| compound | space group | case | theory | remark | result | experiment |
|---|---|---|---|---|---|---|
| YScN2 | I41/amd, No. 141 | - | PBEsol | without LO-TO splitting | maximum zone-center phonon frequency (no LO-TO splitting) 482 cm⁻¹ | - |
| MgZnO2 | R3m, No. 160 | external pressure of 0.5 GPa | PBEsol | - | ε(0) 7.5 | - |
| Li2SbVO6 | R-3 | - | PBE | - | conduction-band effective mass 1.20 mₑ | - |
| K2Hf2O5 | Pnna, No. 52 | ε_biax = -2.25% in the (001) plane, all other strains zero | PBEsol | - | nearest-neighbor distance averaged over all atoms 2.118 Å; d_min(K–first shell) 2.478 Å; longest K–neighbour distance in the first coordination sphere 2.662 Å | - |
| Mn2OS | R-3m, No. 166 | - | PBE | - | ΔEf -0.87 eV/atom | - |
| Ta2O5 | Cmmm | -2.4% uniaxial strain along [001], other dimensions held | PBE | - | calculated minimum direct band gap 2.842 eV | unstrained Ta2O5 (Amm2): band gap 4.0 eV (powder, diffuse reflectance) |
| GeBiSbS4 | - | freestanding sheet | LDA | doubtful: the gap is so narrow that the bands may be crossed or inverted | calculated minimum direct band gap 0.432 eV | - |
| Ga2AlSbAs2 | P3m1, No. 156 | uniaxial strain ε = -1% along [11-20] | PBE | - | lowest ω_opt(Γ) (< 0 if imaginary) 48.02 cm⁻¹ | - |